Computed values

According to PW91, trigonal ordered ZnS<sub>0.875</sub>Se<sub>0.125</sub> (P3m1, no. 156) has an atomic volume of 20.4 A^3/atom.
According to rVV10, trigonal ordered ZnS<sub>0.5</sub>Se<sub>0.5</sub> (P3m1, no. 156) has an atomic volume of 21.8 A^3/atom.
According to CHGNet 0.3.0 (machine-learned potential), HfZrCN (R3m) (-1.2% biaxial strain in the (10-10) plane) has an atomic volume of 12.3 A^3/atom.
At the LDA level, LaMn2Ge2 (I4/mmm) (-1.5% biaxial strain in the (001) plane) shows an atomic volume of 16.8 A^3/atom.
According to PET-OMat-S (machine-learned potential), Hf7ZrC8 (C2/m) (at 2.5 GPa) has an atomic volume of 12.5 A^3/atom.
According to r²SCAN, trigonal Mg<sub>3</sub>HgS<sub>3</sub>Se (P3m1, no. 156) has an atomic volume of 24.3 A^3/atom.
According to PBEsol, tetragonal AlGaTi (I4<sub>1</sub>md, no. 109) (under uniaxial strain of +2% in the [001] direction) has an atomic volume of 15.4 A^3/atom.
At the PBEsol level, tetragonal Bi<sub>2</sub>MnSr (P4/nmm, no. 129) shows an atomic volume of 28.4 A^3/atom. When Bi2MnSr (I4/mmm) is measured, the volume is 30.32 Å³/atom (diffraction).
According to LDA, hexagonal Ir<sub>2</sub>Co<sub>3</sub>Cr<sub>3</sub> (P-6m2, no. 187) (+0.8% (0001) biaxial strain) has an atomic volume of 11.3 A^3/atom.
At the PBEsol level, perovskite KZnF3 (Pm-3m) (+2% uniaxial strain along [001]) shows an atomic volume of 13.5 A^3/atom. As measured, unstrained KZnF3 (Pm-3m) has a volume of 13.29 Å³/atom (diffraction).
At the PET-OMat-S (machine-learned potential) level, cubic NaH (Fm-3m, no. 225) (under uniaxial strain of +2.4% in the [001] direction) shows an atomic volume of 14.3 A^3/atom. When unstrained NaH (Fm-3m) is measured, the volume is 14.53 Å³/atom (diffraction).
At the PBE level, Al5P2As2Sb (I-4m2) shows an atomic volume of 23.7 A^3/atom.
According to MACE-MPA-0+D3(BJ) (machine-learned potential), SnO (Pmn21) (+1% biaxial strain in the (010) plane) has an atomic volume of 19.2 A^3/atom. In the lab, unstrained SnO (P4/nmm) shows a volume of 17.48 Å³/atom (diffraction).
At the PBE level, Mn4Al11 (P-1) (+3.6% biaxial strain in the (100) plane) shows an atomic volume of 14.8 A^3/atom. When unstrained Mn4Al11 (P-1) is measured, the volume is 14.45 Å³/atom (diffraction).
According to rev-vdW-DF2, trigonal PbSiCSn (P3m1, no. 156) has an atomic volume of 22.6 A^3/atom.
According to vdW-DF-C09, LiFeN (P63mc) (-0.75% uniaxial strain along [0001]) has an atomic volume of 10.4 A^3/atom.
According to PBEsol, rhombohedral CuNiMn<sub>2</sub>Sb<sub>2</sub> (R3m, no. 160) (under uniaxial strain of +0.8% in the [0001] direction) has an atomic volume of 17.3 A^3/atom.
According to MACE-MPA-0 (machine-learned potential), tetragonal NbGdO<sub>4</sub> (I4<sub>1</sub>/amd, no. 141) has an atomic volume of 15.6 A^3/atom.
At the PET-OMat-S (machine-learned potential) level, orthorhombic NiPt<sub>8</sub>Fe<sub>7</sub> (Cmmm, no. 65) shows an atomic volume of 13.0 A^3/atom.
According to PBEsol, cubic PtK<sub>2</sub>Br<sub>6</sub> has an atomic volume of 29.8 A^3/atom. Experiment gives PtK2Br6 (Fm-3m) a volume of 30.80 Å³/atom (diffraction).
According to PBEsol, tetragonal AlGa<sub>2</sub>YN<sub>4</sub> (I-4m2, no. 119) has an atomic volume of 10.7 A^3/atom.
According to MS2, cubic GaAuLi<sub>2</sub> (F-43m, no. 216) has an atomic volume of 14.6 A^3/atom. As measured, it has a volume of 14.81 Å³/atom (diffraction).
According to LDA, trigonal TiS<sub>2</sub> (P-3m1, no. 164) has an atomic volume of 17.2 A^3/atom. Experimentally, it has a volume of 19.14 Å³/atom (diffraction).
According to PBE, ε-FeSi-type NiSi (+0.8% (001) biaxial strain) has an atomic volume of 11.6 A^3/atom. Experiment gives unstrained NiSi (Pnma) a volume of 12.09 Å³/atom (diffraction).